Ti4Ni4Ge3Si (space group Pm)
functional: DFT-PBEsol
density of states within about 0.4 eV of the Fermi level: 0.538 states/eV per atom

Mg3Zn5S5Se3 (space group Pm), point defect Cl_Se (site 3 of 3), 1 out of 6
functional: DFT-r2SCAN
computed widest gap near the Fermi level: 2.427 eV
computed gap between filled and empty levels: 0.000 eV

SnGe3S2Te2 (space group Pm)
functional: B1WC
remark: doubtful
computed widest gap near the Fermi level: 0.579 eV
computed gap between filled and empty levels: 0.579 eV

GeCSi6 (space group Cmm2)
functional: DFT-PBEsol
density of states within about 0.4 eV of the Fermi level: 0.098 states/eV per atom

ditantalum silicide (space group I4/mcm), point defect Be_Si, 1 out of 8
functional: DFT-PBEsol
density of states within about 0.4 eV of the Fermi level: 0.566 states/eV per atom

Nb5Ru (space group P4/mmm), (110) surface, 6.8 Å film
functional: DFT-PBEsol
density of states within about 0.2 eV of the Fermi level: 1.220 states/eV per atom

thortveitite (Sc2Si2O7) (space group C2/m), As substituting for Si, 1 in 8
functional: r²SCAN+D3(BJ)-ATM
substitution energy: 7.38 eV

intermetallic IrCo3Ni2(11-20) slab (space group P3m1), 5.1 Å thick film
functional: DFT-PBEsol
net moment: 1.26 μB per atom

NpOSe (space group P4/nmm), point defect Sb_Se, 1 out of 8
functional: PBEsol+U
net spin moment of the cell: 27.25 μB
largest spin moment on one atom: 3.139 μB

Y2MnIr4Si3 (space group P-4m2)
functional: PBEsol+DMFT
remark: not the ground state
largest lasting moment of a d shell in the paramagnet: 3.152 μB
largest instantaneous moment of a d shell: 3.409 μB

intermetallic Ti5NbAl6(001) slab (space group Immm), 11.9 Å thick film
functional: HSEsol
computed band gap: 0.00 eV

strontium silver vanadium telluride (SrAgVTe3) (space group P21/m), neutral vanadium antisite on the Te site (next to 1 Ag and 2 V), 24-atom supercell, elemental reference states
functional: DFT-PBEsol
defect formation energy: 3.56 eV

Co2B (space group I4/mcm)
functional: DFT-PBEsol
volume: 8.4 Å³ per atom
experiment: volume 8.85 Å³/atom (diffraction)

silver(II) sulfate(100) slab (space group I-4), 8.8 Å thick film
functional: DFT-HSE06
density of states within about 0.2 eV of the Fermi level: 0.368 states/eV per atom

InGa3Al2P6 (space group C2), (100) surface, 17.6 Å film
functional: WC
electron affinity: 4.36 eV

Cs2UI5Br (space group I4mm)
functional: PET-OMat-S (machine-learned potential)
volume: 49.7 Å³ per atom

lanthanum ruthenium boride (LaRu2B2) (space group Fddd), (010) slab, 4.5 Å thick film
functional: DFT-HSE06
remark: doubtful: it includes the strain energy of another functional's geometry
surface energy: 1.92 J/m²

intermetallic Ca2AgAl7 (space group P4mm), point defect C_i^{0}, 40-atom simulation cell
functional: DFT-HSE06
density of states within about 0.4 eV of the Fermi level: 0.262 states/eV per atom

half-Heusler NaCdAs
functional: DFT-PBEsol
lattice constant a: 6.508 Å
density: 5.068 g/cm³
mean distance to the nearest neighbour: 2.818 Å
mean distance from As to its 8 nearest neighbours: 2.818 Å

TiV5Co5Ir (space group Cm)
functional: DFT-HSE06
computed band gap: 0.00 eV

intermetallic Fe4Co3Pd(100) slab (space group I4/mmm), 3.8 Å thick film
functional: DFT-PBEsol
mean distance to the nearest neighbour: 2.362 Å
distance between the film's outermost nuclei: 2.779 Å
shortest distance between two atoms: 2.280 Å

strontium cadmium oxide (Sr2CdO3) (space group Immm), (100) slab, 10.6 Å thick film
functional: DFT-HSE06
surface energy: 1.22 J/m²

Cu2Si (space group P-62m), (10-10) surface, 9.9 Å film
functional: DFT-r2SCAN
mean distance to the nearest neighbour: 2.424 Å
distance between the film's outermost nuclei: 8.213 Å
shortest distance between two atoms: 2.331 Å

Ti2TeSe6 (space group C2/m), 2D form, 3-layer
functional: HSE06+D3(BJ)
computed band gap: 0.59 eV

intermetallic Hf2In5 (space group P4/mbm)
functional: r²SCAN+SOC
density of states within about 0.4 eV of the Fermi level: 0.484 states/eV per atom

magnesium tin zinc oxide (MgSn4ZnO6) (space group Cm), 2D form, 1L nanosheet
functional: rVV10
remark: doubtful
electron affinity: 2.85 eV

TaMo3S6Se2 (space group P-6m2), point defect As_S (site 3 of 3), 1 out of 18
functional: GFN1-xTB (tight binding)
remark: doubtful: it relaxed to a cell whose proportions differ from the given one's by over 8%
density of states within about 0.4 eV of the Fermi level: 0.448 states/eV per atom

mercuric selenide (space group Pnma)
functional: SevenNet-l3i5+D3(BJ) (machine-learned potential)
remark: doubtful: it relaxed to a cell whose proportions differ from the given one's by over 8%
volume: 27.1 Å³ per atom
experiment: HgSe (F-43m): volume 28.07 Å³/atom (diffraction)

gold silver indium antimonide (Au5Ag2In6Sb2) (space group P1)
functional: DFT-r2SCAN
lattice constant a: 4.543 Å
lattice constant b: 6.628 Å
lattice constant c: 12.41 Å

Sr3CaN2H2 (space group R-3m)
functional: DFT-r2SCAN
energy of formation: -0.81 eV per atom

tantalum niobium tungsten selenide (Ta2NbWSe8) (space group Pmm2), point defect P_Se (next to 1 Ta and 2 W), 1 out of 16
functional: r²SCAN+rVV10
substitution energy: 1.29 eV

intermetallic MnIr3 (space group I4/mmm)
functional: r²SCAN+rVV10
density of states within about 0.4 eV of the Fermi level: 0.802 states/eV per atom
largest spin moment on one atom: 3.532 μB